| Formula | Space group | Case | Method | Result | experimental value |
|---|---|---|---|---|---|
| LiMgPtGe | F-43m | - | DFT (PBEsol) | bulk modulus B 94 GPa | - |
| Zn3Mo2O9 | P21/m | - | HSEsol | atomic volume 14.5 Å^3/atom | volume = 14.68 Å³/atom (diffraction) |
| La2SnO | #63 | temperature: 300 | r2SCAN meta-GGA | four-phonon scattering fraction for heat-carrying modes at 300 K from the Boltzmann transport equation with r2SCAN 10.7 %; Λ50 at 300 K (phonon BTE, r2SCAN) 22.6 nm | - |
| thortveitite-type Sc2Ge2O7 | C2/m | - | G₀W₀@r2SCAN (with r2SCAN's spin-orbit coupling added) | calculated spin-orbit-corrected G0W0 minimum direct gap 7.15 eV; calculated minimum direct gap minus fundamental gap from G0W0 with spin-orbit coupling 0.00 eV | - |
| La6UO12 | R-3 | - | perturbation theory (r2SCAN) | electronic relative permittivity εel provided to AMSET 4.3 | - |
| Ga2Al2Sb2O9 | Pbam | - | r2SCAN+U | atomic volume 12.1 Å^3/atom | - |
| KLiZnO2 | #12 | (001) surface plane | r2SCAN meta-GGA | VBM depth below vacuum 3.07 eV | - |
| PbMn2O6 | #162 | - | HSE06 hybrid DFT | calculated energy gap 2.11 eV | - |